When tetragonal calcium manganese antimonide (CaMnSb2) [No. 129] (under biaxial strain of +3% in the (001) plane) is calculated with AM05, the highest spin moment of any atom is 3.992 μ_B.
We ran DFT-HSE06 on Pd2In [C2/m] and found that its mean atomic volume is 17 A^3/atom.
We ran GFN1-xTB (tight binding) on tetragonal titanium aluminum nitride (Ti4AlN4) [No. 87] and found that its minimum optical phonon frequency ω_min at the Γ point (imaginary modes negative) is 154.3 1/cm.
When tetragonal barium calcium palladium silicide (BaCaPd2Si2) [No. 99] is calculated with DFT (LDA) (remark: doubtful: it includes the strain energy of another functional's geometry), the ΔEf is -0.7 eV per atom.
When monoclinic barium strontium zinc telluride (BaSr2ZnTe4) [No. 10] is calculated with DFT-HSE06, the calculated Eg is 1.2 eV.
When VPSe [Immm] is calculated with PET-OMat-S (machine-learned potential), the bulk modulus B0 is 119 GPa.
When LaCoGe3 [I4mm] (+1% biaxial strain in the (001) plane) is calculated with DFT-r2SCAN, the a is 4.382 Å, the c is 9.776 Å, the mass per unit volume is 7.356 g/cm3, the mean nearest-neighbor separation is 2.497 Å, the shortest Co–neighbor distance in the first coordination shell is 2.292 Å and the longest Co bond length in the first coordination shell is 2.366 Å. As measured, unstrained LaCoGe3 (tetragonal BaNiSn3 type, I4mm) has a = 4.351, c = 9.872 Å (300 K, powder X-ray diffraction).
When Zn5HgSSe5 [R3] (on the lattice of Cd5HgSSe5) is calculated with DFT-HSE06, the calculated Eg is 1.2 eV.
We ran DFT-PBEsol on monoclinic Y-Co-Sn compound Y3Co2Sn3 [No. 12] and found that its ΔEf is -0.6 eV per atom.
When tetragonal Nb2MnFeIr2Al2 [No. 115] is calculated with DFT (LDA), the ΔEf is -0.5 eV per atom.
When triclinic Sr10N4SeS3 [No. 1] (under biaxial strain of -3% in the (010) plane) is calculated with DFT-PBEsol, the mean atomic volume is 24 A^3/atom.
We ran GW (G0W0 from r²SCAN) on tetragonal CH4N2Se [No. 129] and found that its calculated Eg is 6.5 eV.
We ran MGGAC on trigonal SrVAsO6 [No. 149] (cell parameters taken from BaVAsO6) and found that its calculated Eg is 2.2 eV.
We ran r²SCAN+rVV10 on VCrCl4I2 [C2/m] (remark: not the ground state) and found that its a is 6.857 Å, its unit cell dimension b is 10.90 Å, its c is 6.071 Å, its mass per unit volume is 3.649 g/cm3, its mean nearest-neighbor separation is 2.447 Å and its β (conventional cell) is 90.97 deg.
We ran DFT (LDA) on cubic Rh-Pt-Ni-Ga compound RhPtNiGa [No. 216] (under biaxial strain of +0.75% in the (110) plane) and found that its mean atomic volume is 13 A^3/atom.
We ran mBEEF on beta-oxygen and found that its net magnetic moment μ is 1.0 μB/atom.
We ran DFT-PBEsol on tetragonal Cs2GeCl3Br [No. 107] and found that its directionally averaged hole effective mass (harmonic mean) is 0.206 m0.
When tetragonal rubidium strontium cadmium antimonide (Rb2SrCdSb2) [No. 115] is calculated with PET-OMAD-S (machine-learned potential), the C44 is 7.58 GPa, the Voigt-Reuss-Hill Poisson ratio ν_VRH is 0.278, the vL (polycrystal) is 2.686 km s⁻¹, the transverse acoustic velocity vT in polycrystalline form is 1.490 km s⁻¹ and the θD from elastic constants is 147.7 K.
We ran HLE17 on Cs2AuRhF6 [Fm-3m] and found that its calculated direct gap Eg,dir is 1.706 eV.
When MnFe4Pt3Ni4 [Pmmm] is calculated with rMS-RPBEl, the calculated Eg is 0.0 eV.
When rhombohedral strontium palladium fluoride (SrPdF6) [No. 148] is calculated with SevenNet-l3i5 (machine-learned potential) (remark: without LO-TO splitting), the highest-frequency Γ mode without LO–TO splitting is 578 1/cm.
We ran r²SCAN+D3(BJ) on monoclinic TaPtS2Se2 [No. 10] and found that its ΔEf is -0.6 eV per atom.
When C2H6Ca [P21/c] is calculated with r²SCAN+SOC, the calculated direct gap Eg,dir is 3.666 eV.
When monoclinic hafnium titanium silicide (HfTi2Si3) [No. 15] is calculated with SCAN, the calculated Eg is 0.0 eV.
We ran GAM on orthorhombic Cs2GeClBr3 [No. 71] and found that its strong-absorption onset (α = 10 μm⁻¹) is 2.356 eV, its n at 589 nm is 2.472, its n at 193 nm is 1.641 and its k (193 nm) is 0.694.
When cubic Sc-Pt-Zn compound ScPt2Zn [No. 225] is calculated with DFT-r2SCAN (remark: doubtful: the cell is unstable against strain in DFT), the C11 is 120.5 GPa, the C12 is 180.8 GPa and the C44 is 64.75 GPa.
We ran DFT-PBEsol on orthorhombic tungsten nickel silicide (WNi2Si3) [No. 26] (under biaxial strain of -1.5% in the (100) plane) and found that its DOS near EF (about ±0.4 eV) is 0.227 states/eV per atom, its E_strained − E_unstrained is 5.163 meV/atom and its average in-plane stress (tensile positive) is -4.405 GPa.
When orthorhombic Fe-Pt-Ni compound Fe3PtNi4 [No. 47] is calculated with AM05, the DOS near EF (about ±0.2 eV) is 0.866 states/eV per atom, the degree of spin polarisation around EF is -57.08 % and the highest spin moment of any atom is 2.788 μ_B.
When triclinic NaZnCdInS4 [No. 1] (P1 ordering, 80% unlike pairs) is calculated with DFT-PBEsol (remark: doubtful: it relaxed to a cell whose proportions differ from the given one's by over 8%), the ΔEf is -0.7 eV per atom.
When AcAgSeO6 [P312] is calculated with DFT-r2SCAN, the DOS near EF (about ±0.2 eV) is 0.865 states/eV per atom.
We ran SOGGA on hexagonal scandium cobalt silicide (Sc2Co3Si) [No. 194] and found that its DOS near EF (about ±0.4 eV) is 0.980 states/eV per atom.
We ran SevenNet-l3i5 (machine-learned potential) on rhombohedral W-Ru-Ni-Al compound WRu4NiAl2 [No. 166] (remark: without LO-TO splitting) and found that its highest-frequency Γ mode without LO–TO splitting is 292 1/cm.